- Sn5S2SeTe2 [C2/m]: r2SCAN theoretical band gap 0.0 eV
- In3As2 [#164]: PBEsol+D3 (remark: doubtful: it includes the strain energy of another functional's geometry) formation energy 0.0 eV per atom
- HfZr2Au [#123]: PBEsol volume 21 Å³ per atom
- K2NaBi [#194], -3% (0001) biaxial strain, out-of-plane dimension fixed: r2SCAN energy relative to the unstrained cell 9.381 meV/atom, mean in-plane stress, positive in tension -1.359 GPa
- SnGeSSe [#59], pressure: 1 GPa: PBEsol lattice constant a 3.964 Å, lattice constant b 5.623 Å, lattice constant c 7.979 Å, density 5.646 g/cm³, mean distance to the nearest neighbour 2.737 Å, shortest distance from Se to its first shell of neighbours 2.799 Å
- K2TeS2 [#36], cell parameters taken from Rb2TeS2: HSE06 lowest optical phonon at the zone centre (negative if imaginary) 27.18 cm⁻¹
- TiTa2Mo6 [#162]: PBEsol (remark: doubtful: the average over energy may be far from the value at the Fermi level itself, and can even change the other way) density of states within about 0.2 eV of the Fermi level 0.652 states/eV per atom
- Pb5SnSe3Te3 [P3m1]: TASK theoretical smallest direct gap 1.242 eV
- Sc2TiAl [#225]: r2SCAN (remark: doubtful) shear modulus (Hill average) 40.03 GPa, Young's modulus (Hill average) 101.3 GPa, elastic constant C11 96.76 GPa, elastic constant C12 59.33 GPa, elastic constant C44 66.20 GPa, Poisson's ratio (Hill average) 0.265
- Ga6AlP3As4 [R3m]: r2SCAN hole mass (harmonic mean over directions) 0.210 m_e
- Zr2Co [#140]: LDA formation energy -0.3 eV per atom [experimental value: formation enthalpy = -79.3 kJ/mol (by direct synthesis calorimetry)]
- BaPdZn2In [#44], pressure: 2 GPa: PET-MAD-S 1.6 (machine-learned potential) (remark: without LO-TO splitting) highest zone-center phonon frequency 185 cm⁻¹
- 1T-vanadium diselenide, +1% [0001] uniaxial strain: rVV10 lowest optical phonon at the zone centre (negative if imaginary) 134.9 cm⁻¹
- PdAl [#59]: EAM (force field) (remark: doubtful: it relaxed to a cell whose proportions differ from the given one's by over 8%; without LO-TO splitting) highest zone-center phonon frequency 283 cm⁻¹
- KNaAg2Te2 [P-3m1]: r2SCAN lattice constant a 4.778 Å, lattice constant c 8.681 Å, density 5.157 g/cm³, mean distance to the nearest neighbour 2.994 Å
- Ti2ZnGe3 [#38]: HSE06 volume 16 Å³ per atom
- BaV2P2 [I4/mmm]: PET-OMat-S (machine-learned potential) (remark: without LO-TO splitting) highest zone-center phonon frequency 370 cm⁻¹
- Cd3AsBr3 [#6]: r2SCAN density 4.499 g/cm³, mean distance to the nearest neighbour 2.625 Å, lattice constant a 7.209 Å, lattice constant b 4.505 Å, lattice constant c 7.424 Å, mean distance from the Cd site to its 4 nearest neighbours 2.689 Å
- CuAgAl2O4 [#187], 1/1 SL: r2SCAN density 5.746 g/cm³, mean distance to the nearest neighbour 1.918 Å, lattice constant a 2.863 Å, lattice constant c 11.78 Å, mean distance from Ag to its 2 nearest neighbours 2.111 Å, mean distance from Cu to its 2 nearest neighbours 1.865 Å
- magnesium germanium nitride [#122], pressure: 3 GPa: RS-DDH theoretical smallest direct gap 4.399 eV [experimental value: MgGeN2 (Pna21): band gap = 4.28 eV (film, optical transmittance)]
- MgNbCu4 [#216]: SCAN volume 13 Å³ per atom
- rhombohedral molybdenum(IV) sulfide, applied [1-100]–[0001] shear of +1.2%: PET-OMat-S+D3(BJ) (machine-learned potential) energy relative to the unstrained cell 0.119 meV/atom, shear stress 0.175 GPa
- CuAsS [#164], (10-10) biaxial strain, ε = -0.8%: r2SCAN lattice constant c 9.351 Å, density 4.946 g/cm³, mean distance to the nearest neighbour 2.255 Å, shortest distance from S to its first shell of neighbours 2.159 Å, longest distance from S to its first shell of neighbours 2.258 Å, strain normal to the (10-10) plane 0.924 % [experimental value: unstrained CuAsS (lautite, Pna21): density = 4.9 g/cm³]
- SnGe3C4 [#38]: AFQMC cohesive energy 5.156 eV/atom